crystal & space group & method & volume [Å³/atom] & experiment \\
\hline
cobalt thorium chloride (CoThCl6) & C2/c, #15 & HSE06+D3 & 24.4 & - \\
cesium germanium iodide & P212121, #19 & r2SCAN & 44.2 & CsGeI3 (R3m): volume = 42.79 Å³/atom (293 K, diffraction) \\
magnesium gold indium selenide (MgAuInSe2) & P21/m, #11 & r2SCAN+rVV10 & 23.6 & - \\
Ag-Hg-In compound Ag5HgIn2 & Amm2, #38 & r2SCAN+rVV10 & 18.6 & - \\
Ti2Co2NiCuIn2 & P-4m2, #115 & PBEsol & 13.8 & - \\
manganese chromium oxide (MnCrO2) & I-42d, #122 & r2SCAN+U & 12.0 & - \\
chromium silicide (Cr2Si) & Pmmn, #59 & r2SCAN & 12.3 & - \\
Li2Sc3Ti2Ga3H8 & P4/mmm, #123 & r2SCAN & 10.7 & - \\
nickel tin oxide (Ni3SnO5) & P-1, #2 & r2SCAN+U+rVV10 & 10.1 & - \\
manganese tin vanadium oxide (MnSnVO6) & P21/c, #14 & r2SCAN+U & 11.9 & - \\
barium osmium carbide (Ba2OsC2) & Pnma, #62 & r2SCAN & 23.3 & - \\
K4Fe3GaO8 & P21/c & r2SCAN+U & 15.2 & - \\